Experiment gives unstrained AlV2C (MAX phase, P63/mmc) a band gap of 0 eV (a metal, no gap).
Task: estimate the r2SCAN result for 211 MAX phase AlV2C (-0.8% (11-20) biaxial strain).
Answer: computed energy band gap 0.0 eV

Task: estimate the PBEsol result for Cd2Ge3O8 (space group C2/m) (+1.2% uniaxial strain parallel to [100]).
Answer: strain energy per atom 0.750 meV/atom and σ (uniaxial, tension positive) 1.862 GPa

Q: What does BEEF-vdW give for Pb2P3O10 (space group Cm) (remark: doubtful: it includes the strain energy of another functional's geometry)?
A: The formation energy from the elements is -1.9 eV/atom.

Q: What does PET-OMat-S (machine-learned potential) give for In3MgEu4 (space group R-3m)?
A: The formation energy from the elements is -0.4 eV/atom.

Q: What does PBE give for Sn3V2Hf (space group Cmcm)?
A: The formation energy from the elements is 0.0 eV/atom.

Q: What does r2SCAN give for Sn2HgSeTe2 (space group Imm2)?
A: The crystallographic density Dx is 7.236 g/cm3, the average nearest-neighbour interatomic distance is 2.951 Å, the lattice parameter along the a axis is 4.365 Å, the lattice parameter b is 5.957 Å and the mean Sn-site bond distance (CN = 6) is 3.064 Å.

Q: What does PET-OMat-S (machine-learned potential) give for HgPb3S4 (space group Pmm2)?
A: The average volume per atom is 27 A^3/atom.

Q: What does r2SCAN give for MgIn2GeN4 (space group Pmm2)?
A: The average volume per atom is 13 A^3/atom.

Q: What does rev-vdW-DF2 give for ReSnNb2Se8 (space group Cm) (+1.5% uniaxial strain parallel to [010])?
A: The strain energy per atom is 1.341 meV/atom and the σ (uniaxial, tension positive) is 1.457 GPa.

Task: estimate the revTPSS result for Bi4Hg5Sr (space group P-3m1).
Answer: computed energy band gap 0.0 eV

Task: estimate the EV93 result for CuAuSO (space group R3m) (lattice parameters set to LaCuSO values).
Answer: near-Fermi-level density of states (DOS, window half-width ≈ 0.2 eV) 0.680 states/eV per atom and average Fermi velocity 2.827 10⁵ m/s

Q: What does r2SCAN give for ZnPd3Lu2Si4 (space group P-4m2)?
A: The elastic constant C44 is 50.72 GPa, the polycrystalline Poisson's ratio ν (Hill average) is 0.346, the longitudinal sound velocity vl (polycrystalline) is 4.839 km s⁻¹, the aggregate shear-wave velocity VS is 2.350 km s⁻¹ and the Debye characteristic temperature from elastic data is 308.6 K.

In the lab, Ta2Mg4O9 (P-3c1) at ambient pressure shows a volume of 10.82 Å³/atom (diffraction).
Task: estimate the PBEsol result for corundum-type Ta2Mg4O9 (at 12 GPa).
Answer: average volume per atom 10 A^3/atom

Q: What does HSE12s give for CrW4NbTiTa (space group Cm)?
A: The computed energy band gap is 0.0 eV.

Q: What does HSE06+D3(BJ) give for Zr3Se5Te (space group R3) (-4.5% (0001) biaxial strain)?
A: The near-Fermi-level density of states (DOS, window half-width ≈ 0.2 eV) is 0.042 states/eV per atom.

Task: estimate the r²SCAN+D3(BJ) result for Ru2V2Ti2ScZr (space group P-4m2).
Answer: computed energy band gap 0.0 eV